DFT results

SbAlNP (space group R3m); PBE; ΔE_f: -0.02 eV per atom
Ba1 C1 Co2 N1 (space group Fmmm, #69), +3% biaxial strain in the (001) plane; r2SCAN; calculated energy band gap: 0.00 eV
Ge1 Mg1 O3 (space group C2/m, #12), -2% biaxial strain in the (001) plane; PBEsol; a-axis length: 12.38 Å; cell parameter along the b axis: 2.976 Å; unit-cell edge length c: 5.851 Å; volumetric mass density: 4.566 g/cc; mean nearest-neighbor separation: 1.799 Å; shortest center-to-vertex distance in the Mg coordination polyhedron: 2.006 Å; vs experimental value: unstrained Ge1 Mg1 O3 (ilmenite, R-3): density 4.97 g/cm³
S2 Se4 Sn3 (space group P3m1, #156); HSE06; calculated direct band gap: 1.603 eV
Ga1 In1 O3 (space group Cm, #8), +1.5% uniaxial strain along [010]; PET-OMAD-S (machine-learned potential); atomic volume: 12.1 Å³ per atom; vs experimental value: unstrained Ga1 In1 O3 (P63/mmc): volume 11.42 Å³/atom (diffraction)
Ag2 F5 Li1 Na2 (space group Imm2, #44), at 9 GPa; PBE; atomic volume: 11.8 Å³ per atom
Si4 Ta1 Ti3 (space group Pmmm, #47), -1.2% uniaxial strain along [001]; PBEsol; largest Ta–ligand distance in the first coordination shell: 2.864 Å; strain averaged over the two transverse directions: 0.547 %
Hg3Ga (space group P63/mmc); r2SCAN; atomic volume: 24.2 Å³ per atom
Al3 Ga1 N4 (space group P-43m, #215); PET-OMAD-S (machine-learned potential); atomic volume: 10.7 Å³ per atom
Ge3 Si2 Sn1 (space group I-4m2, #119), +3% biaxial strain in the (001) plane, other dimensions held; PBEsol; elastic strain energy: 19.25 meV/atom; average in-plane stress (tensile positive): 4.168 GPa
Ca2SrP2O8 (space group R-3m); r2SCAN; electron effective mass m*: 1.49 m_e
NaNbSeS (space group P-6m2), -1.5% uniaxial strain along [0001]; LDA; electron effective mass m*: 0.52 m_e
Cu2 Ir1 (space group P-3m1, #164); PBEsol (remark: doubtful); Fermi-surface average of v_F: 4.009 10⁵ m/s
O4 Ti1 W1 (space group Cmmm, #65), +3% biaxial strain in the (010) plane, other dimensions held; CHGNet 0.3.0 (machine-learned potential) (remark: doubtful: it relaxed to a cell whose proportions differ from the given one's by over 8%); elastic strain energy: 23.87 meV/atom; average in-plane stress (tensile positive): 11.13 GPa
Cu9 Ni1 (space group P-6m2, #187), -2% uniaxial strain along [11-20]; PBEsol; atomic volume: 11.1 Å³ per atom
Pt1 S1 (space group P42/mmc, #131), +1.5% biaxial strain in the (100) plane; PBEsol; atomic volume: 18.6 Å³ per atom; vs experimental value: unstrained Pt1 S1 (P42/mmc): volume 18.36 Å³/atom (diffraction)
WP2 (space group C2/m), -2.4% uniaxial strain along [001]; PBE; atomic volume: 14.7 Å³ per atom; vs experimental value: unstrained WP2 (C2/m): volume 14.60 Å³/atom (diffraction)
Hf1 Pt1 Te6 V1 (space group P3m1, #156), +1.5% biaxial strain in the (0001) plane; PBE+D3(BJ); net magnetic moment μ: 0.17 μB per atom
3C-SiC, +2% biaxial strain in the (001) plane; PBEsol; atomic volume: 10.6 Å³ per atom; vs experimental value: unstrained SiC (F-43m): volume 10.35 Å³/atom (diffraction)
Ge3 Si1 (space group P-6m2, #187), +2% uniaxial strain along [1-100]; SCAN; calculated direct band gap: 0.267 eV
Ni (space group Fm-3m); PBE; c12: 156.2 GPa; c44: 127.4 GPa; highest spin moment of any atom: 0.650 Bohr magnetons; vs experimental value: C12 150 GPa (rounded values), C44 124.7 GPa (cubic, single crystal, 298 K), ordered moment 0.6 μB (fcc, for Ni, 0 K, neutron diffraction)
Hf3 S3 Sb2 (space group P-62m, #189); MACE-MPA-0 (machine-learned potential); lowest q = 0 optical phonon frequency ν_opt (minus sign if imaginary): 76.73 cm-1
NaAgTe (space group P4/nmm); PBE; electron effective mass m*: 0.08 m_e
B2 IrAl (space group Pm-3m, #221); revTPSS (remark: doubtful); mean density of states in a window of roughly ±0.2 eV centred on E_F: 0.222 states/eV per atom